We ran MACE-MPA-0 (machine-learned potential) on ordered ScGa0.5Al0.5O3 [R3] and found that its Voigt–Reuss–Hill shear modulus is 87.39 GPa, its Young's modulus (Voigt–Reuss–Hill average) is 224.7 GPa, its elastic stiffness constant C11 is 336.1 GPa, its elastic stiffness constant C12 is 156.0 GPa, its elastic stiffness constant C13 is 97.04 GPa and its elastic stiffness constant C33 is 240.9 GPa.
We ran SevenNet-l3i5 (machine-learned potential) on B2 Cr1 Fe1 [I41md] and found that its Voigt–Reuss–Hill shear modulus is 116.9 GPa, its Young's modulus (Voigt–Reuss–Hill average) is 304.5 GPa, its elastic stiffness constant C11 is 364.9 GPa, its elastic stiffness constant C12 is 231.7 GPa, its elastic stiffness constant C13 is 189.5 GPa and its elastic stiffness constant C33 is 360.1 GPa.
When BaSrO4 [I422] is calculated with MACE-MPA-0 (machine-learned potential), the Voigt–Reuss–Hill shear modulus is 23.23 GPa, the Young's modulus (Voigt–Reuss–Hill average) is 63.81 GPa, the elastic stiffness constant C11 is 108.1 GPa, the elastic stiffness constant C12 is 102.1 GPa, the elastic stiffness constant C13 is 33.76 GPa and the elastic stiffness constant C33 is 203.3 GPa.
When Ho1 Os2 Sn2 [I4/mmm] is calculated with MACE-MPA-0 (machine-learned potential), the Voigt–Reuss–Hill shear modulus is 35.60 GPa, the Young's modulus (Voigt–Reuss–Hill average) is 98.42 GPa, the elastic stiffness constant C11 is 153.3 GPa, the elastic stiffness constant C12 is 113.6 GPa, the elastic stiffness constant C13 is 133.5 GPa and the elastic stiffness constant C33 is 236.8 GPa.
We ran SevenNet-0 (machine-learned potential) on Ge4 Ni3 Pt1 [Pmc21] and found that its Voigt–Reuss–Hill shear modulus is 30.85 GPa, its Young's modulus (Voigt–Reuss–Hill average) is 85.91 GPa, its Poisson's ratio (Hill) is 0.392, its longitudinal sound velocity vl (polycrystalline) is 4.271 km/s, its isotropic aggregate VS is 1.798 km/s and its Debye temperature derived from elastic moduli is 248.8 K.
We ran SevenNet-l3i5 (machine-learned potential) on ordered In0.5Ga0.25Al0.25Sb [R3m] and found that its Voigt–Reuss–Hill shear modulus is 14.59 GPa, its Young's modulus (Voigt–Reuss–Hill average) is 38.49 GPa, its elastic stiffness constant C11 is 58.50 GPa, its elastic stiffness constant C12 is 26.73 GPa, its elastic stiffness constant C13 is 22.43 GPa and its elastic stiffness constant C33 is 58.68 GPa.
We ran PET-OMat-S (machine-learned potential) on Co1 Fe1 [Pm-3m] and found that its Voigt–Reuss–Hill shear modulus is 78.63 GPa, its Young's modulus (Voigt–Reuss–Hill average) is 205.7 GPa, its elastic stiffness constant C11 is 232.4 GPa, its elastic stiffness constant C12 is 151.6 GPa, its elastic stiffness constant C44 is 122.5 GPa and its Poisson's ratio (Hill) is 0.308.
We ran PBEsol on cubic perovskite SrTaO3 [Pm-3m] and found that its Voigt–Reuss–Hill shear modulus is 85.79 GPa, its Young's modulus (Voigt–Reuss–Hill average) is 225.1 GPa, its elastic stiffness constant C11 is 416.2 GPa, its elastic stiffness constant C12 is 91.50 GPa, its elastic stiffness constant C44 is 54.33 GPa and its Poisson's ratio (Hill) is 0.312.
When Hg3 Se2 Te4 Zn3 [P3m1] is calculated with Stillinger-Weber (force field), the Voigt–Reuss–Hill shear modulus is 16.19 GPa, the Young's modulus (Voigt–Reuss–Hill average) is 43.75 GPa, the elastic stiffness constant C11 is 68.33 GPa, the elastic stiffness constant C12 is 37.10 GPa, the elastic stiffness constant C13 is 37.38 GPa and the elastic stiffness constant C33 is 80.34 GPa.
When ordered BaZr0.5Ti0.5O3 [Fm-3m] is calculated with PBEsol, the Voigt–Reuss–Hill shear modulus is 105.4 GPa, the Young's modulus (Voigt–Reuss–Hill average) is 262.4 GPa, the elastic stiffness constant C11 is 317.1 GPa, the elastic stiffness constant C12 is 98.27 GPa and the elastic stiffness constant C44 is 102.8 GPa.
When InGaAlSb3 [P3m1] is calculated with PBEsol, the Voigt–Reuss–Hill shear modulus is 25.21 GPa, the Young's modulus (Voigt–Reuss–Hill average) is 64.46 GPa, the elastic stiffness constant C11 is 85.17 GPa, the elastic stiffness constant C12 is 31.84 GPa, the elastic stiffness constant C13 is 27.30 GPa and the elastic stiffness constant C33 is 93.14 GPa.
We ran PET-OMat-S (machine-learned potential) on Al2 C1 Hf4 N1 [P-3m1] and found that its Voigt–Reuss–Hill shear modulus is 94.43 GPa, its Young's modulus (Voigt–Reuss–Hill average) is 231.8 GPa, its elastic stiffness constant C11 is 264.5 GPa, its elastic stiffness constant C12 is 66.78 GPa, its elastic stiffness constant C13 is 90.94 GPa and its elastic stiffness constant C33 is 249.3 GPa.
When SnSe2 (stannic selenide) [Pa-3] is calculated with PET-OMat-S (machine-learned potential) (remark: doubtful: the cell is unstable against strain in DFT), the Voigt–Reuss–Hill shear modulus is 8.00 GPa, the Young's modulus (Voigt–Reuss–Hill average) is 22.89 GPa, the elastic stiffness constant C11 is 58.17 GPa, the elastic stiffness constant C12 is 52.98 GPa, the elastic stiffness constant C44 is 16.23 GPa and the Poisson's ratio (Hill) is 0.430.
We ran PET-MAD-S 1.6 (machine-learned potential) on wurtzite GaP [P63mc] (on the lattice of AlP) and found that its Voigt–Reuss–Hill shear modulus is 49.51 GPa, its Young's modulus (Voigt–Reuss–Hill average) is 121.4 GPa, its elastic stiffness constant C11 is 145.0 GPa, its elastic stiffness constant C12 is 45.25 GPa, its elastic stiffness constant C13 is 28.33 GPa and its elastic stiffness constant C33 is 170.8 GPa. Experiment gives unstrained GaP (F-43m) a shear modulus of 56 GPa (polycrystal, 298 K) and a Young's modulus of 140 GPa.
When Cd2 Eu1 P1 Sb1 [P3m1] is calculated with MACE-MPA-0 (machine-learned potential), the Voigt–Reuss–Hill shear modulus is 20.57 GPa, the Young's modulus (Voigt–Reuss–Hill average) is 53.73 GPa, the elastic stiffness constant C11 is 77.81 GPa, the elastic stiffness constant C12 is 37.85 GPa, the elastic stiffness constant C13 is 28.84 GPa and the elastic stiffness constant C33 is 70.12 GPa.
When perovskite barium metastannate (starting symmetry: Pmmm) is calculated with PBE (remark: doubtful), the Voigt–Reuss–Hill shear modulus is 86.28 GPa, the Young's modulus (Voigt–Reuss–Hill average) is 208.5 GPa, the elastic stiffness constant C11 is 226.0 GPa, the elastic stiffness constant C12 is 65.69 GPa, the elastic stiffness constant C44 is 90.63 GPa and the Poisson's ratio (Hill) is 0.208. When it is measured, the shear modulus is 99.9 GPa (cubic, ceramic, 298 K, about 95% dense), the Young's modulus is 244 GPa (ceramic, 298 K, 95% dense) and the Poisson's ratio is 0.221 (polycrystal, 95% dense, ultrasonic pulse-echo).
When GaNbO4 (gallium orthoniobate) [P21/c] is calculated with SevenNet-l3i5 (machine-learned potential), the Voigt–Reuss–Hill shear modulus is 83.85 GPa, the Young's modulus (Voigt–Reuss–Hill average) is 223.6 GPa, the Poisson's ratio (Hill) is 0.333, the longitudinal sound velocity vl (polycrystalline) is 7.433 km/s, the isotropic aggregate VS is 3.719 km/s and the Debye temperature derived from elastic moduli is 570.0 K.
When tetragonal germanium(IV) oxide is calculated with rigid-ion Morse (force field), the Voigt–Reuss–Hill shear modulus is 164.2 GPa, the Young's modulus (Voigt–Reuss–Hill average) is 412.4 GPa, the elastic stiffness constant C11 is 435.0 GPa, the elastic stiffness constant C12 is 183.9 GPa, the elastic stiffness constant C13 is 184.4 GPa and the elastic stiffness constant C33 is 576.7 GPa. In the lab, GeO2 (P42/mnm) shows a shear modulus of 150.8 GPa (rutile structure, 298 K, isotropic average), a Young's modulus of 378 GPa (tetragonal, isotropic average), a C11 of 337.2 GPa (single crystal, ultrasonics), a C12 of 188.2 GPa (single crystal, ultrasonics), a C13 of 187.4 GPa (rutile structure, 298 K) and a C33 of 599.4 GPa (rutile structure, 298 K).
When PtPdNi2 [C2/m] is calculated with SevenNet-l3i5 (machine-learned potential), the Voigt–Reuss–Hill shear modulus is 63.33 GPa, the Young's modulus (Voigt–Reuss–Hill average) is 171.3 GPa, the Poisson's ratio (Hill) is 0.353, the longitudinal sound velocity vl (polycrystalline) is 4.653 km/s, the isotropic aggregate VS is 2.219 km/s and the Debye temperature derived from elastic moduli is 311.9 K.
We ran PET-MAD-S 1.6 (machine-learned potential) on Ag1 Cl2 Li1 [I41/amd] and found that its Voigt–Reuss–Hill shear modulus is 11.88 GPa, its Young's modulus (Voigt–Reuss–Hill average) is 32.50 GPa, its elastic stiffness constant C11 is 62.75 GPa, its elastic stiffness constant C12 is 31.10 GPa, its elastic stiffness constant C13 is 28.39 GPa and its elastic stiffness constant C33 is 67.04 GPa.
When Al3 N1 P2 [P3m1] (at the lattice parameters of Ga3NP2) is calculated with PET-OMat-S (machine-learned potential), the Voigt–Reuss–Hill shear modulus is 42.99 GPa, the Young's modulus (Voigt–Reuss–Hill average) is 110.1 GPa, the elastic stiffness constant C11 is 131.3 GPa, the elastic stiffness constant C12 is 57.58 GPa, the elastic stiffness constant C13 is 46.30 GPa and the elastic stiffness constant C33 is 197.3 GPa.
We ran LDA on CdO (cadmium monoxide) [Fm-3m] and found that its Voigt–Reuss–Hill shear modulus is 52.57 GPa, its Young's modulus (Voigt–Reuss–Hill average) is 142.4 GPa, its elastic stiffness constant C11 is 244.7 GPa, its elastic stiffness constant C12 is 122.8 GPa, its elastic stiffness constant C44 is 47.60 GPa and its Poisson's ratio (Hill) is 0.355.
We ran PET-OMAD-S (machine-learned potential) on K2S3 [Pnma] and found that its Voigt–Reuss–Hill shear modulus is 8.31 GPa, its Young's modulus (Voigt–Reuss–Hill average) is 21.56 GPa, its Poisson's ratio (Hill) is 0.298, its longitudinal sound velocity vl (polycrystalline) is 3.608 km/s, its isotropic aggregate VS is 1.936 km/s and its Debye temperature derived from elastic moduli is 216.9 K.
We ran EAM (force field) on Ag2 Co1 Cu1 [P-6m2] and found that its Voigt–Reuss–Hill shear modulus is 38.83 GPa, its Young's modulus (Voigt–Reuss–Hill average) is 105.9 GPa, its elastic stiffness constant C11 is 194.8 GPa, its elastic stiffness constant C12 is 117.3 GPa, its elastic stiffness constant C13 is 89.35 GPa and its elastic stiffness constant C33 is 191.0 GPa.